Q: What does TPSS give for TiNbSi2 (Pmc21)?
A: The energy of formation is -0.73 eV/atom.

Q: What does AM05 give for orthorhombic titanium platinum tin silicide Ti<sub>3</sub>Pt<sub>3</sub>SnSi<sub>2</sub> (Imm2, orthorhombic) (remark: doubtful: it includes the strain energy of another functional's geometry)?
A: The energy of formation is -0.91 eV/atom.

Task: estimate the rVV10 result for monoclinic zirconium titanium selenide ZrTiSe<sub>4</sub> (P2/m, monoclinic) (uniaxial strain ε = -1% along [010]) (remark: without LO-TO splitting).
Answer: top optical phonon 267 cm-1

Task: estimate the PBEsol result for monoclinic magnesium hafnium zirconium nitride Mg<sub>3</sub>HfZr<sub>2</sub>N<sub>6</sub> (C2/m, monoclinic).
Answer: transverse speed of sound in a polycrystal 4.577 km/s and elastic Debye temperature 672.5 K

Q: What does OFR2 give for tetragonal magnesium rhodium nickel carbide MgRh<sub>2</sub>NiC (P4/mmm, tetragonal) ((110) plane strained biaxially by -0.8%)?
A: The volume is 12.1 Å³/atom.

In the lab, unstrained CrSi2 (P6422) shows a volume of 12.02 Å³/atom (diffraction).
Task: estimate the PBEsol result for C40 chromium disilicide (P6<sub>2</sub>22, hexagonal) ((0001) plane strained biaxially by -1%).
Answer: volume 11.4 Å³/atom

Q: What does r²SCAN give for rhombohedral intermetallic Sc<sub>3</sub>Pb<sub>2</sub> (R-3m, rhombohedral)?
A: The energy of formation is -0.35 eV/atom.

Task: estimate the PET-MAD-S 1.6 (machine-learned potential) result for chalcopyrite lithium gallium selenide.
Answer: energy of formation -1.06 eV/atom

Q: What does PBEsol give for CaGeIn4Se8 (R3m)?
A: The elastic constant C33 is 51.80 GPa, the elastic constant C44 is 6.89 GPa, the Poisson's ratio (Hill average) is 0.431, the longitudinal speed of sound in a polycrystal is 3.385 km/s, the transverse speed of sound in a polycrystal is 1.181 km/s and the elastic Debye temperature is 132.8 K.

As measured, BiO2 (C2/c) has a volume of 13.98 Å³/atom (diffraction).
Q: What does HSE06 give for monoclinic bismuth dioxide (C2/c, monoclinic)?
A: The volume is 14.5 Å³/atom.

Q: What does optB88-vdW+U give for monoclinic Be<sub>2</sub>F<sub>3</sub>I (Cm, monoclinic)?
A: The volume is 18.7 Å³/atom.

Q: What does r2SCAN+SOC give for monoclinic CuGe<sub>2</sub>Sb<sub>2</sub>As (Cm, monoclinic)?
A: The density of states within about 0.4 eV of the Fermi level is 0.107 states/eV per atom.

Q: What does LDA give for tetragonal AgHg<sub>2</sub>BSe<sub>4</sub> (I-4, tetragonal) ((001) plane strained biaxially by +1.6%)?
A: The energy relative to the unstrained cell is 2.077 meV/atom and the mean in-plane stress, positive in tension is 0.900 GPa.

Task: estimate the MACE-MPA-0 (machine-learned potential) result for hexagonal intermetallic TiMo<sub>3</sub>Ru<sub>4</sub> (P-6m2, hexagonal).
Answer: shear modulus (Hill average) 48.13 GPa, Young's modulus (Hill average) 134.9 GPa, elastic constant C11 293.1 GPa, elastic constant C12 193.4 GPa, elastic constant C13 174.2 GPa and elastic constant C33 387.9 GPa

Task: estimate the r²SCAN result for cubic potassium auride oxide (Pm-3m, cubic) (remark: without LO-TO splitting).
Answer: top optical phonon 252 cm-1

Q: What does PET-MAD-S 1.6 (machine-learned potential) give for cubic intermetallic CaMgLaAg (F-43m, cubic)?
A: The bulk modulus is 37 GPa.